First-principles data

At the DFT-PBEsol level, a neutral arsenic vacancy (VAs) (site 1 of 2) in Al<sub>6</sub>SbAs<sub>5</sub> (P31m) (simulation box of 36 atoms) shows a mean outward relaxation of the nearest neighbours around the defect of -0.269 Å and a maximum change in position of a host atom of 0.689 Å.

At the GFN1-xTB (tight binding) level, Si<sub>5</sub>GeSn<sub>4</sub> (R3m) shows a K<sub>0</sub> of 67 GPa.

At the r2SCAN+rVV10 level, ZrSnS<sub>2</sub>Se<sub>2</sub> (Pm) shows a mean density of states in a window of roughly ±0.2 eV centred on E<sub>F</sub> of 0.105 states/eV per atom.

According to PET-MAD-S 1.6 (machine-learned potential), a neutral lanthanum vacancy (VLa) in LaB<sub>6</sub> (lanthanum hexaboride) (Pm-3m) (La-rich limit, 28-atom supercell) has an E<sub>f</sub> of 4.48 eV.

According to rigid-ion Morse (force field), MgCr2O4 (Fd-3m) (remark: not the ground state) has a V/N of 10.6 Å3/atom. Experiment gives it a volume of 10.33 Å³/atom (diffraction).

According to DFT-PBE, In<sub>2</sub>GaAlSb<sub>4</sub> (Cm) has a shortest interatomic distance d<sub>min</sub> of 2.692 Å.

According to DFT-PBE, a neutral Ag-on-Ti antisite in Ti2Ag (I4/mmm) (27-atom cell, Ag-rich) has an E<sub>f</sub> of 0.62 eV.

At the DFT-PBE level, GaAlN<sub>2</sub> (P3m1) shows a theoretical band gap of 2.70 eV.

According to DFT-PBE, rock salt lead sulfide has a V/N of 27.1 Å3/atom. When it is measured, the volume is 26.06 Å³/atom (250 K, diffraction).

According to PBE+D3(BJ), a 2D sheet of SnO<sub>2</sub> (tin dioxide) (P-3m1) (3 layers thick) has a theoretical band gap of 2.07 eV. In the lab, bulk SnO2 (rutile, P42/mnm) shows a band gap of 3.7 eV.

According to DFT-PBE, a (100)-oriented MgZnO<sub>2</sub> surface (C2/m) (6.4 Å thick) has an ionization potential (IP) of 5.19 eV.

At the DFT-r2SCAN level, Cd2HF3 (Pn-3m) (remark: doubtful: the cell and its end members may not have kept one structure) shows an E<sub>mix</sub> (ref. CdF<sub>2</sub> and CdH<sub>2</sub>, both Fm-3m) of -4.856 meV per atom.